{"formula": "tetragonal Pd5CuP", "sg": "P4/mmm", "xc": "r2SCAN meta-GGA", "volume [Å³ per atom]": 15}
{"formula": "Sn4As3", "sg": "R-3m", "xc": "r2SCAN+rVV10", "spin polarisation of the current, negative for the minority spin [%]": 0.00, "root-mean-square Fermi velocity [10⁵ m/s]": 9.39, "lowest plasma frequency of any direction [eV]": 3.86, "resistivity times mean free path [10⁻¹⁶ Ω m²]": 19.0, "resistivity times mean free path, along the best axis [10⁻¹⁶ Ω m²]": 16.1, "resistivity times mean free path, along the worst axis [10⁻¹⁶ Ω m²]": 29.6}
{"formula": "cubic ordered W0.25Mo0.75", "sg": "Fm-3m", "case": "(211) facet", "xc": "r2SCAN meta-GGA", "surface energy [J/m²]": 3.3}
{"formula": "hexagonal Zr2CSb", "sg": "P63/mmc", "xc": "r2SCAN meta-GGA", "shear modulus [GPa]": 58, "Young's modulus [GPa]": 154}
{"formula": "LiAlTe2", "sg": "I-42d", "xc": "r2SCAN with independent particles and HSE06's gap, where absorption reaches 1 per μm", "remark": "0.51 eV above the gap", "photon energy at which absorption reaches 1 per μm [eV]": 3.63}
{"formula": "orthorhombic MgVO3", "sg": "Cmcm", "xc": "r2SCAN+U", "volume [Å³ per atom]": 14, "observed": "MgVO3 (Cmmm): volume = 13.88 Å³/atom (diffraction)"}
{"formula": "Zn2SiO4 phase II", "xc": "r2SCAN meta-GGA", "bulk modulus [GPa]": 150}
{"formula": "triclinic Hf7SiO16", "sg": "P1", "xc": "r2SCAN meta-GGA", "formation energy [eV per atom]": -3.6}